Computed values

Task: estimate the hybrid DFT (HSE06) result for LaAg2Al3 in P6/mmm.
Answer: second-order elastic constant C33 168.6 GPa, second-order elastic constant C44 58.42 GPa, ν_VRH 0.243, longitudinal acoustic velocity (polycrystalline average) 5.076 km s⁻¹, polycrystalline shear wave velocity 2.958 km s⁻¹ and θD^el 360.1 K

Q: What does DFT (PBEsol) give for tetragonal Ge13C in I-4m2?
A: The second-order elastic constant C33 is 121.0 GPa, the second-order elastic constant C44 is 59.20 GPa, the ν_VRH is 0.238, the calculated Vickers hardness (empirical relation) is 7.130 GPa, the longitudinal acoustic velocity (polycrystalline average) is 5.053 km s⁻¹ and the polycrystalline shear wave velocity is 2.962 km s⁻¹.

Q: What does vdW-DF3-opt2 give for tetragonal NaZn2AlS4 in I-42m?
A: The second-order elastic constant C33 is 67.34 GPa, the second-order elastic constant C44 is 29.37 GPa, the ν_VRH is 0.352, the longitudinal acoustic velocity (polycrystalline average) is 5.359 km s⁻¹, the polycrystalline shear wave velocity is 2.558 km s⁻¹ and the θD^el is 310.1 K.

Task: estimate the AM05 result for trigonal CsPbInCl6 in P312.
Answer: second-order elastic constant C33 11.43 GPa, second-order elastic constant C44 4.21 GPa, ν_VRH 0.345, longitudinal acoustic velocity (polycrystalline average) 2.270 km s⁻¹, polycrystalline shear wave velocity 1.103 km s⁻¹ and θD^el 110.1 K

Task: estimate the B3LYP+SOC result for rhombohedral Na2PbSnCl6 in R3.
Answer: second-order elastic constant C33 12.36 GPa, second-order elastic constant C44 5.00 GPa, ν_VRH 0.248, longitudinal acoustic velocity (polycrystalline average) 2.192 km s⁻¹, polycrystalline shear wave velocity 1.269 km s⁻¹ and θD^el 132.8 K

Task: estimate the DFT (PBEsol) result for CaBi2O6 in P-31m.
Answer: second-order elastic constant C33 85.51 GPa, second-order elastic constant C44 38.89 GPa, ν_VRH 0.297, longitudinal acoustic velocity (polycrystalline average) 4.494 km s⁻¹, polycrystalline shear wave velocity 2.413 km s⁻¹ and θD^el 327.4 K

Task: estimate the DFT (PBEsol) result for InAl2P3 in I-4m2.
Answer: second-order elastic constant C33 113.2 GPa, second-order elastic constant C44 52.71 GPa, ν_VRH 0.284, calculated Vickers hardness (empirical relation) 6.105 GPa, longitudinal acoustic velocity (polycrystalline average) 6.374 km s⁻¹ and polycrystalline shear wave velocity 3.502 km s⁻¹

Task: estimate the DFT (PBEsol) result for LaNiN in P42/mmc.
Answer: second-order elastic constant C33 198.7 GPa, second-order elastic constant C44 39.00 GPa, isotropically averaged Drude plasma energy 2.083 eV, unscreened plasma energy in the basal plane 1.999 eV, ħω_p,c 2.241 eV and orientation-averaged ρλ product 30.94 10⁻¹⁶ Ω m²

Task: estimate the DFT (PBEsol) result for tetragonal CuFeSb in P4/nmm.
Answer: second-order elastic constant C33 207.3 GPa, second-order elastic constant C44 48.54 GPa, largest local magnetic moment (spin contribution) 2.298 μ_B, ν_VRH 0.311, longitudinal acoustic velocity (polycrystalline average) 4.580 km s⁻¹ and polycrystalline shear wave velocity 2.397 km s⁻¹
Experimentally, CuFeSb (P4/nmm) has an ordered moment of 1.5 μB (for Fe, neutron powder diffraction).

Task: estimate the BLYP result for trigonal LaPbSbO6 in P312.
Answer: second-order elastic constant C33 126.3 GPa, second-order elastic constant C44 48.14 GPa, ν_VRH 0.314, longitudinal acoustic velocity (polycrystalline average) 5.036 km s⁻¹, polycrystalline shear wave velocity 2.621 km s⁻¹ and θD^el 347.4 K

Q: What does DFT (PBEsol) give for tetragonal PtCo3Al4 in P4/mmm?
A: The second-order elastic constant C33 is 267.9 GPa, the second-order elastic constant C44 is 122.8 GPa, the ν_VRH is 0.267, the longitudinal acoustic velocity (polycrystalline average) is 6.420 km s⁻¹, the polycrystalline shear wave velocity is 3.618 km s⁻¹ and the θD^el is 523.1 K.

Task: estimate the DFT (PBEsol) result for tetragonal YCoNiB2 in I-4m2.
Answer: second-order elastic constant C33 162.7 GPa, second-order elastic constant C44 131.8 GPa, isotropically averaged Drude plasma energy 4.710 eV, unscreened plasma energy in the basal plane 4.162 eV, ħω_p,c 5.648 eV and orientation-averaged ρλ product 10.74 10⁻¹⁶ Ω m²

Q: What does DFT (PBEsol) give for trigonal In2Al4N3As3 in P3m1?
A: The second-order elastic constant C33 is 185.0 GPa, the second-order elastic constant C44 is 33.10 GPa, the ν_VRH is 0.331, the calculated Vickers hardness (empirical relation) is 5.475 GPa, the longitudinal acoustic velocity (polycrystalline average) is 5.541 km s⁻¹ and the polycrystalline shear wave velocity is 2.783 km s⁻¹.

Task: estimate the DFT (PBEsol) result for tetragonal VW2TiSi8 in P4/mmm.
Answer: second-order elastic constant C33 438.5 GPa, second-order elastic constant C44 208.8 GPa, ν_VRH 0.182, longitudinal acoustic velocity (polycrystalline average) 7.532 km s⁻¹, polycrystalline shear wave velocity 4.698 km s⁻¹ and θD^el 651.2 K

Task: estimate the DFT (PBEsol) result for geikielite (magnesium titanate) in R-3.
Answer: second-order elastic constant C33 270.7 GPa, second-order elastic constant C44 82.37 GPa, ν_VRH 0.281, longitudinal acoustic velocity (polycrystalline average) 8.687 km s⁻¹, polycrystalline shear wave velocity 4.795 km s⁻¹ and θD^el 733.5 K
In experiments on it, the longitudinal speed of sound is 8.38 km/s (ilmenite structure, polycrystal), the transverse speed of sound is 4.49 km/s (ilmenite structure, polycrystal) and the Debye temperature is 687 K (from elastic constants, from the density and sound velocities measured by Liebermann).

Task: estimate the DFT (PBEsol) result for Zr6RuIn2 in P-62m.
Answer: second-order elastic constant C33 154.8 GPa, second-order elastic constant C44 46.04 GPa, ν_VRH 0.330, longitudinal acoustic velocity (polycrystalline average) 4.652 km s⁻¹, polycrystalline shear wave velocity 2.342 km s⁻¹ and θD^el 282.6 K